sodium beta-alumina (NaAl11O17) by rVV10 -> enthalpy of formation -3.12 eV per atom
Au2Zr (I4/mmm) by MS2 -> enthalpy of formation -0.65 eV per atom
C14 Mn2Nb by BEEF-vdW -> enthalpy of formation -0.15 eV per atom; vs observed: formation enthalpy -45.04 kJ/mol (C14 Laves, MgZn2-type, 298 K, drop isoperibolic calorimetry in Ni bath)
rock-salt LaSe (Fm-3m) by vdW-DF3-opt2 -> enthalpy of formation -2.04 eV per atom; vs observed: formation enthalpy -398.5 kJ/mol (298.15 K, derived from measured atomisation enthalpy, Knudsen effusion mass spectrometry)
B4Be4Na2O11 (P1) by revPBE+D3 -> enthalpy of formation -2.41 eV per atom
grossite CA2 by revPBE+D3 -> enthalpy of formation -2.97 eV per atom; vs observed: formation enthalpy -3999 kJ/mol (grossite, 298 K)
MoO7SeZn2 (P2_1) by B3LYP (remark: it relaxed far from the starting structure) -> enthalpy of formation -1.64 eV per atom
dwornikite (NiSO4·H2O) by LAK -> enthalpy of formation -1.43 eV per atom
coloradoite (mercuric telluride) by rev-vdW-DF2 -> enthalpy of formation -0.08 eV per atom; vs observed: formation enthalpy -32.2 kJ/mol (cubic, 298 K)
Tl6SI4 (P4/mnc) by LAK -> enthalpy of formation -0.77 eV per atom; vs observed: formation enthalpy -595 kJ/mol (at 298 K, by electromotive force measurements)
calcium metavanadate (C2/m) by PBE+D3 -> enthalpy of formation -2.60 eV per atom; vs observed: formation enthalpy -2335.5 kJ/mol (298 K)
C15 HfV2 (Fd-3m) by r2SCAN+rVV10 -> enthalpy of formation 0.03 eV per atom
beta-cadmium tellurite by r2SCAN+D4 -> enthalpy of formation -1.28 eV per atom; vs observed: CdTeO3 (amorphous): formation enthalpy -618 kJ/mol
chromium aluminium carbide MAX phase (P6_3/mmc) by rev-vdW-DF2 -> enthalpy of formation -0.21 eV per atom
Heusler GeMnRh2 (Fm-3m) by AM05 -> enthalpy of formation -0.44 eV per atom
Ag8GeS6 (Pna2_1) by HSE06 -> enthalpy of formation -0.24 eV per atom; vs observed: formation enthalpy -287.9 kJ/mol, or -0.1989 eV/atom (powder, 298 K, EMF with Ag4RbI5 solid electrolyte)